DFT results

formula & symmetry & case & theory & remark & result & expt. \\
\hline
trigonal SnPb$_{2}$S$_{2}$Te & No. 164 & - & PET-OMAD-S (machine-learned potential) & - & atomic volume 27.3 Å³ per atom & - \\
hexagonal zinc sulfide ZnS & No. 186 & uniaxial strain ∥ [1$\bar{1}$00]: +1%, transverse dimensions constant & DFT-HSE06 & - & average nearest-neighbor distance 2.355 angstrom; shortest Zn–X distance (X in the first shell) 2.354 angstrom; distance from zinc to the furthest atom in its first coordination sphere 2.362 angstrom & - \\
orthorhombic Zr-Au-Al compound ZrAuAl & No. 38 & - & DFT-r2SCAN & doubtful: the cells may differ in a second way, such as a distortion that only some of them made, so their differences needn't come from the stated change & lattice parameter a 3.263 angstrom; b-axis lattice constant 4.426 angstrom; c 7.670 angstrom; average nearest-neighbor distance 2.714 angstrom & - \\
L12 Al$_{3}$Ti & - & - & DFT-HSE06 & doubtful: it includes the strain energy of another functional's geometry & formation energy per atom -0.41 eV atom⁻¹ & Al3Ti (I4/mmm): formation enthalpy = -147.7 kJ/mol (298 K, direct reaction calorimetry) \\
rhombohedral Bi$_{4}$Ir$_{4}$Se$_{3}$S & No. 146 & - & DFT-PBEsol & - & atomic volume 20.4 Å³ per atom & - \\
triclinic tin tungsten sulfide SnWS$_{4}$ & No. 1 & - & rVV10 & - & lattice parameter a 3.431 angstrom; b-axis lattice constant 6.222 angstrom; c 6.512 angstrom; density ρ 5.434 g/cc; average nearest-neighbor distance 2.463 angstrom; mean bond length at the Sn site for 6-fold coordination 2.760 angstrom & - \\
trigonal Ta$_{2}$Nb$_{2}$CN$_{3}$ & No. 156 & lattice parameters set to Nb$_{2}$Mo$_{2}$CN$_{3}$ values & PBEsol+DMFT & - & maximum dynamically screened moment of a d shell in the paramagnetic state 0.105 μ_B; maximum short-time (τ = 0) d-shell moment 1.640 μ_B; quasi-particle mass in units of the bare band mass 1.055 & - \\
tetragonal lanthanum osmium silicide LaOsSi$_{3}$ & No. 107 & - & PET-OMat-S (machine-learned potential) & - & frequency of the lowest Γ-point optical mode (negative values denote imaginary frequencies) 111.8 1/cm & - \\